Calculated properties

V3Co3Ga2 in Pn-3m | DFT-PBEsol | bulk elastic modulus 215 GPa
NaMnO4 in P2_1/c | r2SCAN+rVV10 | bulk elastic modulus 28 GPa
ZrS2Br2 in C2/m | r2SCAN+rVV10 | bulk elastic modulus 22 GPa
PbMn2F6 in P-31m | DFT-r2SCAN | bulk elastic modulus 67 GPa
Li3FeSiO5 in Pna2_1 | r2SCAN+U | bulk elastic modulus 84 GPa
alpha-GeTe in R3m | r2SCAN+rVV10 | bulk elastic modulus 37 GPa; vs experiment: bulk modulus 36.7 GPa (resonant ultrasound spectroscopy at room temperature)
GdNi4B in P6/mmm | DFT-r2SCAN | bulk elastic modulus 171 GPa
La3Ni2B2N3 in I4/mmm | DFT-r2SCAN | bulk elastic modulus 153 GPa
wurtzite MnO in P6_3mc | r2SCAN+U | bulk elastic modulus 118 GPa; vs experiment: MnO (Fm-3m): bulk modulus 148 GPa (350 K, adiabatic)
MgBeTe2 in I-42d | DFT-r2SCAN | bulk elastic modulus 47 GPa
wurtsalt ZnZrN2 in P3m1 | DFT-r2SCAN | bulk elastic modulus 193 GPa
Mg4CdO5 in C2/m | DFT-r2SCAN | bulk elastic modulus 159 GPa
HfSi2 in P6_422 | DFT-r2SCAN | bulk elastic modulus 144 GPa
Sc3SiN2 in P6_3/mmc | DFT-r2SCAN | bulk elastic modulus 154 GPa
Sb2TeSe2 in R3m | r2SCAN+rVV10 | bulk elastic modulus 34 GPa
Zr4SiC3 in P6_3/mmc | DFT-r2SCAN | bulk elastic modulus 186 GPa
6H-perovskite Ba3GdRu2O9 | DFT-r2SCAN | bulk elastic modulus 126 GPa
HfSbTe in Immm | DFT-r2SCAN | bulk elastic modulus 81 GPa
Ti3NbIn2N2 in P3m1 | DFT-PBEsol | bulk elastic modulus 155 GPa
Sr4NiTaO8 in Cmmm | r2SCAN+U | bulk elastic modulus 128 GPa
NaTiSe2 in R-3m | DFT-r2SCAN | bulk elastic modulus 52 GPa
CuZn2GaS4 in I-42m | r2SCAN+rVV10 | bulk elastic modulus 85 GPa
BaSm2Te4 in Pnma | r2SCAN+rVV10 | bulk elastic modulus 41 GPa
Mn6Co5Ge in Cmmm | DFT-r2SCAN | bulk elastic modulus 108 GPa
Sc3AlC2 in P6_3/mmc | DFT-r2SCAN | bulk elastic modulus 85 GPa
tetragonal scheelite BiVO4 | DFT-r2SCAN | bulk elastic modulus 138 GPa; vs experiment: BiVO4 (C2/c): bulk modulus 150 GPa
CuNbTe2 in P21/m | r2SCAN+rVV10 | bulk elastic modulus 76 GPa
Ba3SbBO3 in P6_3/mmc | DFT-r2SCAN | bulk elastic modulus 48 GPa
Nb5B6 in Cmmm | DFT-r2SCAN | bulk elastic modulus 280 GPa
Ba3V2O8 in R-3m | r2SCAN+rVV10 | bulk elastic modulus 84 GPa
Cr3Si-type Ti3Hg | DFT-r2SCAN | bulk elastic modulus 122 GPa
CaLaCrTiO6 in Pc | r2SCAN+U | bulk elastic modulus 191 GPa